Within PET-OMAD-S (machine-learned potential), Mg2 N2 Zn1 in I4/mmm (ε_[100] = -2%, uniaxial) is found to have a total energy per atom referenced to zero strain of 3.185 meV atom⁻¹ and a σ_uniaxial (tensile > 0) of -4.476 GPa.
Within PBEsol, K2Li2SeTe in P4mm (remark: without LO-TO splitting) is found to have a highest-frequency Γ mode without LO–TO splitting of 353 cm-1.
Within r2SCAN, Na2Be2AsP in C2/m is found to have a static k value of 10.6.
ZrGa2Al in I-4m2 was studied in HSE03+SOC, where its calculated bandgap equals 0.00 eV.
Within r2SCAN, Ta2NiAl3 in R-3m is found to have a formation energy of -0.52 eV per atom.
tungsten disilicide in Fmmm was studied in BLYP, where its density of states N(E) averaged over approximately EF ± 0.4 eV equals 0.127 states/eV per atom.
Within MACE-MPA-0 (machine-learned potential), Al3 Ir2 Lu1 in P6/mmm is found to have a formation energy of -0.81 eV per atom.
Within r2SCAN, Cd1 P1 Sb1 in I2₁2₁2₁ is found to have an incompressibility of 40 GPa.
Bi1 Te1 V1 in Pmn2₁ was studied in r2SCAN (remark: not the ground state; without LO-TO splitting), where its highest-frequency Γ mode without LO–TO splitting equals 234 cm-1.
Within mBEEF, Cu2 Ge1 Mg1 Te4 in I4̄ is found to have a V/N of 28.3 Å^3/atom.
Within r2SCAN, Hf2 La1 Na1 O6 in R3 is found to have an incompressibility of 153 GPa.
Al1 C1 N1 Si1 in P3m1 was studied in r2SCAN, where its incompressibility equals 217 GPa.
Within r2SCAN, As2 In5 N1 P2 in R3m ((0001)-plane biaxial strain: -2.4%) is found to have a V/N of 23.8 Å^3/atom.
Within r2SCAN, Zn2CdTeO6 in R3 is found to have a static k value of 14.9.
Within r2SCAN+D3(BJ)-ATM, Cd3 S2 Se4 Zn3 in P3m1 is found to have a CBM effective mass of 0.13 mₑ.
In the lab, Al1 Ba2 Mg3 (P63/mmc) shows a volume of 29.41 Å³/atom (293 K, diffraction). Within HSE06, Al1 Ba2 Mg3 in R3̄m is found to have a V/N of 31.8 Å^3/atom.
Hf1 Nb4 in C2/m was studied in vdW-DF3-opt2, where its density of states N(E) averaged over approximately EF ± 0.2 eV equals 1.472 states/eV per atom.
Within PET-OMAD-S (machine-learned potential), Cu1 Na1 S1 in P4/nmm is found to have a V/N of 16.3 Å^3/atom.
Mn1 Ni5 in P6̄m2 was studied in OFR2 (remark: doubtful), where its V/N equals 10.5 Å^3/atom.
Ag4LiI5 in R-3m was studied in PBEsol (remark: doubtful), where its one-third of the trace of the high-frequency dielectric tensor equals 7.240 and its long-wavelength refractive index n∞ averaged over polarisation directions equals 2.691.
Within LDA, Rh1 Ti3 in Pm3̄m is found to have a V/N of 15.0 Å^3/atom.
Within HSE12s+SOC, Co1 Ge1 Nb1 in P6₃mc is found to have a calculated bandgap of 0.00 eV.
Ca3 O4 V1 in P2/c was studied in WC (remark: doubtful: it includes the strain energy of another functional's geometry), where its formation energy equals -2.83 eV per atom.
La1 Sc4 in I4/mmm was studied in SevenNet-l3i5 (machine-learned potential) (remark: without LO-TO splitting), where its highest-frequency Γ mode without LO–TO splitting equals 178 cm-1.
Co1 Ni1 Pt1 Si3 in R3m was studied in r2SCAN, where its V/N equals 13.5 Å^3/atom.
CaGa2Bi2O7 in R32 was studied in PBEsol (remark: without LO-TO splitting), where its highest-frequency Γ mode without LO–TO splitting equals 796 cm-1.
Measurements on unstrained BiNbO4 (phase not stated) find a band gap of 2.6 eV. BiNbO4 in C2/c (+2% biaxial strain in the (001) plane) was studied in r2SCAN, where its calculated bandgap equals 3.10 eV.
Within r2SCAN, Co4 Nb1 Sc1 in F4̄3m ((110)-plane biaxial strain: -1%) is found to have a V/N of 12.5 Å^3/atom.
Pt2 S1 Se4 Ta1 Te1 in Cm was studied in rVV10, where its formation energy equals -0.41 eV per atom.
ScGa2AlN4 in P3m1 (-1.5% biaxial strain in the (0001) plane) was studied in OFR2, where its total energy per atom referenced to zero strain equals 6.728 meV atom⁻¹ and its average in-plane stress (tensile positive) equals -5.613 GPa.
Ir2 Nb3 V3 in R32 was studied in OFR2 (remark: doubtful: it includes the strain energy of another functional's geometry), where its formation energy equals -0.45 eV per atom.
Au3 Nb1 Te4 in P4̄3m was studied in LDA (remark: without LO-TO splitting), where its highest-frequency Γ mode without LO–TO splitting equals 227 cm-1.